Relaxed structures from a DFT study of B on O's site in HfSiO4 (I41/amd)

They can include metastable forms and reference structures, such as a clean host or a free molecule. Learned potentials proposed many of the starting structures, and made any amorphous part.

A periodic cell (BHf16O63Si16, charge +3), relaxed in r2SCAN with forces of up to 0.33 eV/Å left:
96
Lattice="6.5812 -6.5812 5.9708 6.5812 6.5812 5.9708 -6.5812 -6.5812 5.9708" pbc="T T T"
O -1.163 -1.645 2.592
O 1.273 -1.259 2.723
B 1.987 0.001 2.978
O 1.276 1.226 3.197
Si -0.074 -1.614 3.771
Hf 3.441 1.898 3.849
O 3.258 -2.783 4.053
O 2.996 -0.308 4.076
O 0.021 -2.872 4.754
O -0.077 -0.426 4.852
Hf -0.035 -4.954 5.215
Si 3.199 -1.612 5.181
O -4.575 -4.962 5.649
O 2.047 -4.912 5.618
O 4.478 -4.918 5.603
O 2.075 1.733 5.592
O -2.133 -5.044 5.715
O 4.51 1.708 5.654
O 4.458 -1.528 6.189
O 2.018 -1.642 6.276
Hf 6.53 4.928 6.649
Si -3.386 -4.974 6.736
Si 3.266 -4.912 6.694
Hf -0.041 -1.636 6.748
Hf 6.549 -1.642 6.699
Si 3.259 1.684 6.723
O 0.001 -6.156 7.116
O 6.571 -3.787 7.106
O -0.039 -3.714 7.109
O 6.557 0.459 7.103
O 6.626 2.912 7.159
O -3.571 -6.288 7.834
O 3.297 -6.13 7.779
O 3.292 -3.691 7.759
O 3.24 0.452 7.776
O 3.28 2.894 7.795
O -3.322 -3.796 7.855
Si 6.435 -5.17 7.999
Hf -3.122 -8.466 8.051
Hf 3.273 -8.215 8.221
Si 0.012 -4.929 8.184
Hf 3.258 -1.628 8.182
Si 6.557 1.654 8.21
O -1.216 -8.177 8.6
O 1.215 -8.223 8.602
O -1.25 -1.612 8.638
O 1.185 -1.616 8.624
O 5.339 -1.645 8.567
O 7.777 -1.649 8.58
O -1.217 -4.956 9.276
O 5.412 -4.954 9.279
O 1.214 -4.911 9.27
O 5.337 1.646 9.295
O 7.779 1.64 9.281
Si 0.013 -8.188 9.686
Hf 3.304 -4.934 9.654
Si 6.557 -1.664 9.655
Si -0.025 -1.606 9.708
Hf 3.261 1.634 9.696
Hf 9.832 1.632 9.701
O 3.3 -9.463 10.113
O 3.306 -7.028 10.097
O 3.274 -2.876 10.073
O 9.863 -2.757 10.123
O 3.251 -0.437 10.098
O 9.841 -0.375 10.096
O 6.624 -2.897 10.716
O -0.038 -9.404 10.761
O 0.001 -6.977 10.757
O -0.044 -2.838 10.781
O 6.558 -0.456 10.756
O -0.015 -0.403 10.836
Hf -0.042 -11.446 11.125
Si 3.258 -1.669 11.147
Si 3.273 -8.245 11.183
Hf 0.047 -4.936 11.197
Hf 6.526 -4.927 11.211
Si 9.861 -1.539 11.206
O 2.072 -4.968 11.569
O 4.497 -4.951 11.582
O 4.508 -1.698 12.218
O 4.478 -8.264 12.281
O 2.047 -8.248 12.253
O 2.07 -1.708 12.277
O 8.657 -1.602 12.276
O 11.083 -1.582 12.265
Si 3.276 -5.025 12.637
Hf 6.624 -1.632 12.634
O 6.57 -6.126 13.09
O 6.541 -3.693 13.075
O 3.274 -6.196 13.741
O 3.263 -3.809 13.724
Hf 3.256 -8.208 14.139
Si 6.557 -4.907 14.161
O 5.328 -4.9 15.229
O 7.768 -4.898 15.246

A periodic cell (BHf16O63Si16, charge +5), relaxed in r2SCAN with forces of up to 0.31 eV/Å left:
96
Lattice="6.5812 -6.5812 5.9708 6.5812 6.5812 5.9708 -6.5812 -6.5812 5.9708" pbc="T T T"
O -1.164 -1.648 2.56
O 1.2 -1.185 2.658
B 1.958 0.031 2.93
O 1.293 1.283 3.212
Si -0.089 -1.625 3.754
Hf 3.452 1.899 3.866
O 3.217 -2.781 4.042
O 2.945 -0.311 4.046
O 0.031 -2.902 4.71
O -0.064 -0.478 4.888
Hf -0.025 -4.945 5.21
Si 3.171 -1.607 5.17
O 4.53 -4.952 5.632
O 2.067 -4.905 5.614
O 2.065 1.713 5.613
O -4.614 -4.967 5.661
O -2.14 -5.05 5.716
O 4.51 1.713 5.657
O 4.447 -1.512 6.152
O 2.006 -1.647 6.29
Hf 6.553 -1.559 6.637
Hf 6.519 4.762 6.639
Si -3.402 -4.961 6.729
Si 3.29 -4.93 6.698
Si 3.262 1.673 6.734
Hf -0.038 -1.663 6.784
O 0.004 -6.119 7.121
O -0.041 -3.705 7.095
O 6.537 0.462 7.071
O 6.605 -3.791 7.163
O 6.643 2.86 7.178
O -3.608 -6.281 7.812
O 3.237 -6.161 7.765
O 3.334 -3.709 7.766
O 3.235 0.443 7.789
O 3.296 2.877 7.809
O -3.343 -3.789 7.856
Hf -3.149 -8.469 8.052
Hf 3.279 -8.233 8.226
Si 0.007 -4.893 8.192
Hf 3.244 -1.634 8.176
Si 6.558 1.599 8.225
O 5.343 -1.594 8.504
O 7.794 -1.494 8.503
O -1.227 -8.157 8.624
O 1.202 -8.219 8.626
Si 6.566 -4.323 8.655
O -1.241 -1.584 8.666
O 1.184 -1.604 8.658
O 5.37 -5.186 9.243
O -1.219 -4.946 9.273
O 1.207 -4.886 9.272
O 5.349 1.577 9.316
O 7.771 1.556 9.298
Si 6.581 -1.628 9.549
Hf 3.273 -4.97 9.65
Si 0.001 -8.172 9.704
Si -0.023 -1.564 9.744
Hf 3.27 1.617 9.699
Hf 9.828 1.625 9.701
O 6.71 -3.253 9.986
O 3.324 -9.482 10.114
O 3.321 -7.046 10.092
O 3.328 -2.897 10.064
O 9.822 -2.755 10.108
O 3.256 -0.454 10.111
O 9.844 -0.374 10.116
O -0.047 -9.378 10.782
O 0.004 -6.953 10.751
O -0.058 -2.842 10.78
O 6.56 -0.658 10.824
O -0.009 -0.388 10.921
Hf -0.039 -11.388 11.07
Si 3.28 -1.697 11.15
Si 3.29 -8.261 11.181
Hf 0.048 -4.937 11.182
Si 9.834 -1.552 11.211
Hf 6.521 -5.086 11.317
O 2.071 -4.984 11.566
O 4.505 -4.944 11.589
O 2.054 -8.252 12.23
O 4.532 -1.741 12.232
O 4.495 -8.271 12.286
O 2.077 -1.752 12.273
O 8.617 -1.666 12.272
O 11.068 -1.613 12.265
Si 3.273 -5.021 12.639
Hf 6.617 -1.546 12.771
O 6.549 -3.671 12.992
O 6.563 -6.12 13.135
O 3.311 -6.187 13.748
O 3.231 -3.811 13.732
Hf 3.28 -8.195 14.129
Si 6.559 -4.846 14.147
O 5.337 -4.823 15.221
O 7.761 -4.844 15.238
